compound  symmetry  experimental value  functional  remark  result
Sc2Cu2O5  Pna21, No. 33  -  r²SCAN+U  -  theoretical direct gap Eg^dir 2.03 eV
β-BeO  -  BeO (wurtzite, P63mc): band gap = 10.6 eV  HSE  -  theoretical direct gap Eg^dir 9.18 eV
ZnBa2Se3  Pnma, No. 62  -  HSE  -  theoretical direct gap Eg^dir 2.66 eV; theoretical band gap in the presence of spin-orbit coupling 2.51 eV
tetragonal VLaO4  -  -  HSEsol  -  theoretical direct gap Eg^dir 4.70 eV; volumetric mass density 4.76 g/cm3
MgSr2As2  Ibam, No. 72  -  HSE  -  theoretical direct gap Eg^dir 1.90 eV
Ruddlesden-Popper ZrBa2O4  -  -  r²SCANh  -  theoretical direct gap Eg^dir 4.63 eV; volumetric mass density 6.06 g/cm3; energy relative to the most stable decomposition products -9 meV atom⁻¹
Na5Co3F12  P-1  -  r²SCAN+U  -  theoretical direct gap Eg^dir 0.40 eV
Cs2ZnI4  Pnma  -  HSE  -  theoretical direct gap Eg^dir 4.34 eV; theoretical band gap in the presence of spin-orbit coupling 4.07 eV
ZnCd2S3  Cmc21, No. 36  -  HSE  -  theoretical direct gap Eg^dir 2.54 eV; theoretical band gap in the presence of spin-orbit coupling 2.52 eV
Cd2CaO3  Immm, No. 71  -  HSE  -  theoretical direct gap Eg^dir 2.42 eV
VRaS3  Cmc21, No. 36  -  HSE  -  theoretical direct gap Eg^dir 1.97 eV
LiNb2O5  P1  -  r²SCANh  -  theoretical direct gap Eg^dir 1.33 eV; theoretical band gap in the presence of spin-orbit coupling 1.14 eV; volumetric mass density 5.02 g/cm3; energy relative to the most stable decomposition products 48 meV atom⁻¹
ThBaN2  P63/mmc, No. 194  -  HSE  -  theoretical direct gap Eg^dir 1.48 eV
Tl2Te3O7  P-1, No. 2  -  r²SCANh  -  theoretical direct gap Eg^dir 3.82 eV; theoretical band gap in the presence of spin-orbit coupling 3.63 eV; volumetric mass density 6.79 g/cm3; energy relative to the most stable decomposition products -1 meV atom⁻¹
Lu2PbSe4  Pnma, No. 62  density = 7.8206 g/cm³ (orthorhombic, calculated from X-ray cell)  HSE  -  theoretical direct gap Eg^dir 2.60 eV; theoretical band gap in the presence of spin-orbit coupling 2.03 eV; volumetric mass density 7.68 g/cm3; energy relative to the most stable decomposition products 13 meV atom⁻¹
Ba3Mg3TeO14P2  P321, No. 150  -  HSE  -  theoretical direct gap Eg^dir 5.55 eV; theoretical band gap in the presence of spin-orbit coupling 5.55 eV; volumetric mass density 4.47 g/cm3; energy relative to the most stable decomposition products 1 meV atom⁻¹
PrLiAsH  P4/nmm, No. 129  -  r²SCAN  4f levels left out  theoretical direct gap Eg^dir 0.64 eV
Mn2Sm2O7  Fd-3m, No. 227  -  HSE  4f levels left out  theoretical direct gap Eg^dir 2.45 eV
TiIn2O5  Pnma, No. 62  density = 6280 kg/m³, or 6.28 g/cm³  r²SCANh  -  theoretical direct gap Eg^dir 3.64 eV; theoretical band gap in the presence of spin-orbit coupling 3.61 eV; volumetric mass density 6.30 g/cm3; energy relative to the most stable decomposition products 0 meV atom⁻¹
monoclinic Cu2SiS3  Cc  band gap = 2.56 eV (powder)  HSE  -  theoretical direct gap Eg^dir 2.46 eV
langasite-type TaGa3Ca3Si2O14  -  -  r²SCAN  -  theoretical direct gap Eg^dir 4.82 eV
CaFe2O4-type In2SrO4  -  band gap = 3.67 eV (orthorhombic, powder, diffuse reflectance)  HSE  -  theoretical direct gap Eg^dir 3.57 eV
GeW2O8  P2/c  -  HSE  -  theoretical direct gap Eg^dir 4.38 eV; volumetric mass density 7.67 g/cm3; energy relative to the most stable decomposition products 133 meV atom⁻¹
SnInAgS4  Imma, No. 74  -  HSE  -  theoretical direct gap Eg^dir 1.58 eV
BiSbTeSe2  R3m, No. 160  BiSbTeSe2 (tetradymite solid solution, R-3m): band gap = 0.3 eV (77 K, scanning tunneling spectroscopy)  HSE  -  theoretical direct gap Eg^dir 0.73 eV
CuErO2  R-3m, No. 166  -  r²SCANh  4f levels left out  theoretical direct gap Eg^dir 3.74 eV; theoretical band gap in the presence of spin-orbit coupling 3.66 eV
WCa2SrN4  Pbca, No. 61  -  HSE  -  theoretical direct gap Eg^dir 3.73 eV; theoretical band gap in the presence of spin-orbit coupling 3.70 eV; volumetric mass density 5.07 g/cm3; energy relative to the most stable decomposition products -3 meV atom⁻¹
double perovskite BiLuSr2O6  -  -  HSE  -  theoretical direct gap Eg^dir 4.09 eV; volumetric mass density 7.53 g/cm3; energy relative to the most stable decomposition products -48 meV atom⁻¹
Ru3Mg2O8  C2/m, No. 12  -  HSE  -  theoretical direct gap Eg^dir 1.11 eV
BeZn3O4  I-42m, No. 121  -  HSE  -  theoretical direct gap Eg^dir 3.38 eV
double perovskite RuGdSr2O6  -  -  HSE  -  theoretical direct gap Eg^dir 2.36 eV
FeAsTe  P21/c, No. 14  -  HSE  -  theoretical direct gap Eg^dir 1.62 eV